Computed values

When Ca2BN2(N3) (R-3m, no. 166) is calculated with r2SCAN+rVV10, the cell volume per atom is 15 A^3/atom.
When AlF3 (R-3c) is measured, the formation enthalpy is -1510 kJ/mol, or -3.913 eV/atom (298 K, Kubaschewski thermochemical tables). When the aluminum fluoride AlF3 (R-3m, no. 166) is calculated with r2SCAN meta-GGA, the E_form is -3.6 eV/atom.
We ran r2SCAN+rVV10 on Cs2Ra2V3F12 (R-3) (remark: the magnetic order is undecided) and found that its maximum atomic magnetic moment μ_max is 2.10 μB, its μ_0M_s is 0.11 T and its magnetic energy difference ΔE = E_other − EFM (lowest-energy other order) is -272.3 meV per magnetic atom.
We ran r2SCAN meta-GGA on Sr4FeOS4 (P63mc) and found that its total magnetic moment per atom is 0.0 μ_B/atom.